We ran DFT-r2SCAN on scandium gallium nitride (Sc₂Ga₃N₅) (P6₃/mmc, no. 194) and found that its volume is 12 Å^3/atom.

When manganese beryllium aluminum silicide (Mn₁₆Be₈AlSi₂₃) (P4mm, no. 99) is calculated with DFT-r2SCAN, the volume is 11 Å^3/atom.

We ran DFT-r2SCAN on the Ti-Mn-In-Al compound Ti₄Mn₂InAl (P4̄m2, no. 115) and found that its volume is 17 Å^3/atom.

When HfNb₃TeS (P4mm, no. 99) is calculated with DFT-r2SCAN, the volume is 20 Å^3/atom.

We ran r2SCAN+U+rVV10 on Ag₂VO(SO₄)₂ (Cc, no. 9) and found that its volume is 13 Å^3/atom.

We ran r2SCAN+U+rVV10 on magnesium manganese tin oxide (Mg₂MnSnO₆) (C2/m, no. 12) and found that its volume is 11 Å^3/atom.

When BaPbAc₂Ni₂Ru₂O₁₂ (R3̄, no. 148) is calculated with DFT-r2SCAN, the volume is 13 Å^3/atom.

When FeScSb₂O₆ (P2₁/c, no. 14) is calculated with r2SCAN+U+rVV10, the volume is 12 Å^3/atom.

We ran DFT-r2SCAN on the Pd-Pt-Au compound PdPt₂Au (Cmmm, no. 65) and found that its volume is 16 Å^3/atom.

When SiO₂ (silicon(IV) oxide) (Cmc2₁, no. 36) is calculated with r2SCAN+rVV10, the volume is 16 Å^3/atom. When SiO2 (P3121) is measured, the volume is 12.56 Å³/atom (diffraction).

We ran DFT-r2SCAN on the Ti-Ru compound TiRu₂ (P3̄m1, no. 164) and found that its volume is 14 Å^3/atom.

We ran DFT-r2SCAN on the Rb-Fe-Al compound Rb₂FeAl₃ (P1̄, no. 2) and found that its volume is 39 Å^3/atom.

When MgTaSbO6 (Pmn21) is calculated with r2SCAN+rVV10, the volume is 11 Å^3/atom.

We ran r2SCAN+rVV10 on AlCrO₄F (C2/m, no. 12) and found that its volume is 13 Å^3/atom.

When hafnium titanium boride (Hf₅Ti₂B₂) (P2₁/m, no. 11) is calculated with DFT-r2SCAN, the volume is 17 Å^3/atom.

We ran DFT-r2SCAN on W4Ge3 (P4/nmm) and found that its volume is 15 Å^3/atom.

When the Tb-Fe-Ga compound Tb₂FeGa₈ (P4/mmm, no. 123) is calculated with DFT-r2SCAN, the volume is 18 Å^3/atom.

When lithium zinc fluoride (Li₂ZnF₄) (Fd3̄m, no. 227) is calculated with r2SCAN+U, the volume is 10 Å^3/atom.

We ran DFT-r2SCAN on strontium nickel carbide (SrNiC) (C2/m, no. 12) and found that its volume is 18 Å^3/atom.

When bismuth molybdenum sulfide (BiMoS₃) (Pma2, no. 28) is calculated with r2SCAN+rVV10, the volume is 22 Å^3/atom.

When the La-Rh compound LaRh (P6₃/mmc, no. 194) is calculated with DFT-r2SCAN, the volume is 25 Å^3/atom.

When YBe[BO3(OH)](OH) (P21) is calculated with r2SCAN+rVV10, the volume is 8 Å^3/atom.

We ran DFT-r2SCAN on the Hf-Pt-In compound HfPt₂In₃ (R3m, no. 160) and found that its volume is 22 Å^3/atom.

We ran DFT-r2SCAN on tantalum niobium iron hydride (Ta₄Nb₂Fe₇H₃) (R32, no. 155) and found that its volume is 12 Å^3/atom.

We ran DFT-r2SCAN on NiZn2Al (P4mm) and found that its volume is 13 Å^3/atom.

We ran r2SCAN+rVV10 on ScMg₃Pd₄BiTe₃ (P4̄3m, no. 215) and found that its volume is 22 Å^3/atom.

When BaLaO2 (P21/m) is calculated with DFT-r2SCAN, the volume is 23 Å^3/atom.

We ran r2SCAN+rVV10 on V₂TeSe₃ (Pm, no. 6) and found that its volume is 22 Å^3/atom.

We ran r2SCAN+rVV10 on lanthanum aluminum telluride (LaAl₃Te₆) (P6̄2m, no. 189) and found that its volume is 38 Å^3/atom.

We ran r2SCAN+rVV10 on Th₂COTe (Cccm, no. 66) and found that its volume is 22 Å^3/atom.

We ran r2SCAN+U on NiScSbO₅ (Cc, no. 9) and found that its volume is 12 Å^3/atom.

When strontium yttrium oxide (SrYO₂) (P2₁/m, no. 11) is calculated with DFT-r2SCAN, the volume is 18 Å^3/atom.